Computed values

Task: estimate the r2SCAN+SOC result for hexagonal Ba₂In in No. 189.
Answer: volume per atom 46.0 Å³ per atom

Q: What does rMS-RPBEl give for orthorhombic BaAgAlGa₂ in No. 44 (remark: doubtful: it includes the strain energy of another functional's geometry)?
A: The ΔHf is -0.37 eV per atom.

Experimentally, In0.8Ga0.2As (alloy, F-43m) has a band gap of 0.51 eV (film, 300 K, direct; epitaxial single crystal on (100) GaAs, n = 1e17-1e18 cm-3, electroreflectance).
Q: What does LAK give for tetragonal ordered In₀.₈Ga₀.₂As in No. 82?
A: The theoretical Eg^dir is 0.674 eV.

Task: estimate the optPBE-vdW result for tetragonal Au₂HgGeS₄ in No. 121.
Answer: volume per atom 24.0 Å³ per atom

Task: estimate the HSE06 result for tetragonal V₂Sn in No. 139.
Answer: theoretical bandgap 0.00 eV

Q: What does BLYP give for tetragonal La₂Ir₃NiP₄ in No. 115 (+3.6% [110]/[001] shear strain) (remark: doubtful: the cells may differ in a second way, such as a distortion that only some of them made, so their differences needn't come from the stated change)?
A: The near-Fermi-level density of states (DOS, window half-width ≈ 0.2 eV) is 0.583 states/eV per atom.

Q: What does HSE06 give for orthorhombic Ti₅Co₆Cu in No. 71 (under uniaxial strain of -1.5% in the [001] direction)?
A: The theoretical bandgap is 0.00 eV.

Task: estimate the rev-vdW-DF2 result for tetragonal CS₂ in No. 136.
Answer: volume per atom 26.3 Å³ per atom

Experimentally, unstrained Si (Fd-3m) has a volume of 20.02 Å³/atom (298 K, diffraction).
Q: What does LDA give for hexagonal diamond Si (under biaxial strain of -2.4% in the (11-20) plane)?
A: The volume per atom is 18.9 Å³ per atom.

Task: estimate the optB88-vdW result for orthorhombic TaRh in No. 51 (remark: doubtful: it includes the strain energy of another functional's geometry).
Answer: ΔHf -0.49 eV per atom

Task: estimate the HSE06 result for rhombohedral Co₂Se₃ in No. 148.
Answer: theoretical bandgap 0.00 eV

Task: estimate the rVV10 result for tetragonal FeCoPd₆ in No. 123.
Answer: compression modulus 164 GPa

Q: What does HSE06 give for hexagonal Ti₂Te in No. 194?
A: The theoretical bandgap is 0.00 eV.

Task: estimate the HSE06 result for Na5H4F in R-3m (-1% biaxial strain in the (0001) plane).
Answer: cell length a 3.337 Å, cell parameter along the c axis 41.47 Å, density 1.719 g/cc, nearest-neighbor distance averaged over all atoms 2.368 Å, shortest H–neighbor distance in the first coordination shell 2.377 Å and longest H–X distance (X = first-shell neighbor) 2.379 Å

Q: What does rVV10 give for orthorhombic GeH₃Cl in No. 36 (constrained to the SiH₃Cl lattice)?
A: The electron effective mass is 0.49 mₑ.

Task: estimate the LDA result for tetragonal Rb₂TlCl₅ in No. 107.
Answer: ΔHf -1.65 eV per atom

Q: What does HSE06 give for tetragonal Mg₂CuAlSe₄ in No. 82 (at p = 6 GPa)?
A: The theoretical Eg^dir is 3.138 eV and the hole conductivity effective mass (directional harmonic mean) is 0.604 mₑ.

Q: What does PBEsol give for MnRuCoGa in R3m (on the lattice of MnRuIrGa) (remark: doubtful)?
A: The near-Fermi-level density of states (DOS, window half-width ≈ 0.4 eV) is 0.743 states/eV per atom and the maximum local spin moment is 3.010 Bohr magnetons.

Q: What does r2SCAN-L give for orthorhombic BaMn₂NP in No. 63 (remark: not the ground state)?
A: The magnetic moment per atom is 0.74 μB/atom.

Task: estimate the HSE06 result for tetragonal NiGe in No. 139 (remark: doubtful: it includes the strain energy of another functional's geometry).
Answer: ΔHf -0.21 eV per atom

Q: What does HSE06 give for FePt2 in I41/amd (spins ferromagnetic)?
A: The theoretical bandgap is 0.00 eV.

Task: estimate the r2SCAN result for antiperovskite Sr₃SnO in No. 221 (biaxially strained by -3% in the (001) plane, cell otherwise fixed).
Answer: nearest-neighbor distance averaged over all atoms 2.722 Å, shortest Sn–neighbor distance in the first coordination shell 3.534 Å and longest Sn–X distance (X = first-shell neighbor) 3.589 Å

Q: What does r2SCAN give for rhombohedral Ga₄Al₂PSb₅ in No. 146 (under biaxial strain of -4.5% in the (10-10) plane) (remark: doubtful: the gap is so narrow that the bands may be crossed or inverted)?
A: The theoretical bandgap is 0.11 eV.

Task: estimate the B1WC result for CuAg3Zn2Si2S8 in P1 (-1% uniaxial strain along [010]).
Answer: theoretical bandgap 2.44 eV

Task: estimate the revTPSS result for Mg2SiTe4 in I-42m.
Answer: volume per atom 34.4 Å³ per atom

Task: estimate the r2SCAN result for monoclinic Hf₅Rh in No. 12.
Answer: mean distance between the Hf site and its first-shell neighbors 3.191 Å

Q: What does rVV10 give for monoclinic C₄MnNTe₅ in No. 15 (remark: doubtful: differences from other cells or methods may come from unequal k-meshes, smearings or other settings)?
A: The maximum local spin moment is 0.969 Bohr magnetons.

Task: estimate the HSE06 result for orthorhombic YTaBi₂O₈ in No. 44 (remark: doubtful: it includes the strain energy of another functional's geometry).
Answer: energy relative to the Cmmm ordering -41.49 meV atom⁻¹

Q: What does MS-B86bl give for orthorhombic VNi in No. 51 (remark: doubtful: it includes the strain energy of another functional's geometry)?
A: The energy relative to the CsCl-type phase is -151.0 meV atom⁻¹.

Task: estimate the PBEsol result for rhombohedral MgZn₅S₄Te₂ in No. 146.
Answer: Debye temperature ΘD from the average sound velocity 284.2 K

Task: estimate the PBEsol result for orthorhombic HfSn₃O₈ in No. 65 (biaxially strained by -2.25% in the (100) plane, cell otherwise fixed).
Answer: minimum optical phonon frequency ω_min at the Γ point (imaginary modes negative) 51.69 cm-1, average high-frequency dielectric constant 4.345 and isotropically averaged refractive index n(λ → ∞) 2.085

Q: What does PBEsol give for rhombohedral CdPbSSe in No. 160?
A: The hole conductivity effective mass (directional harmonic mean) is 0.688 mₑ.